SnAlInLa (Pmmm) by r2SCAN+SOC -> volume 25.6 Å3/atom
Zn3CdSe2Te2 (Cm) by PBEsol+D3(BJ) -> volume 25.7 Å3/atom
NiPtMoV (Pmmm) by r2SCAN -> lattice constant a 3.597 Å, lattice parameter b 3.777 Å, cell length c 3.956 Å, density 12.38 g/cm3, mean nearest-neighbour distance 2.608 Å
Al2BaS4 (I422) by revTPSS -> calculated VBM–CBM gap 4.10 eV [experimental value: Al2BaS4 (cubic, Pa-3): band gap 4.1 eV]
TiTaC2 (Pmmn) by PET-OMAD-S (machine-learned potential) -> bulk modulus K 265 GPa
VMoC2 (R3m), on the lattice of TiMoC2 by r2SCAN -> 300 K lattice-scattering resistivity in the basal plane 38.07 uOhm cm, ρph(300 K) along c 25.00 uOhm cm, λep 0.580, electron MFP at 300 K 3.591 nm
Hf4CO3 (Pm-3m) by SevenNet-l3i5 (machine-learned potential) -> volume 12.1 Å3/atom
SnHg2GeP4 (I-4) by PET-MAD-S 1.6 (machine-learned potential) -> Hill-averaged shear modulus GH 31.42 GPa, E_VRH 81.52 GPa, elastic stiffness coefficient c11 94.51 GPa, elastic stiffness coefficient c12 54.41 GPa, elastic stiffness coefficient c13 53.85 GPa, elastic stiffness coefficient c33 90.36 GPa
Li2BaZrO4 (I-42m) by PBEsol -> Debye temperature (elastic) 344.3 K
TiSe2 (Fd-3m) by LDA -> volume 20.3 Å3/atom [experimental value: TiSe2 (P-3m1): volume 21.80 Å³/atom (diffraction)]
ordered AlAs0.4Sb0.6 (R-3m), (11-20)-plane biaxial strain: -3% by HSE06 (remark: doubtful) -> ΔE vs. the undeformed cell 13.98 meV/atom
AlMoC (P4/nmm) by PET-MAD-S 1.6 (machine-learned potential) -> lowest optical phonon frequency at Γ (imaginary shown as negative) 88.96 cm^-1
Cr2WO8 (P-3m1) by HSE06 (remark: doubtful: it includes the strain energy of another functional's geometry) -> enthalpy of formation -1.55 eV per atom
NbMoSSe3 (P3m1) by LDA -> enthalpy of formation -0.87 eV per atom
Sn2HfS4Se2 (Cm), (001)-plane biaxial strain: +1.2% by MS0 -> calculated lowest direct band-gap energy E_dir 1.166 eV
Zr2Ge (I4/mcm) by LDA -> density of states within about 0.4 eV of the Fermi energy 0.554 states/eV per atom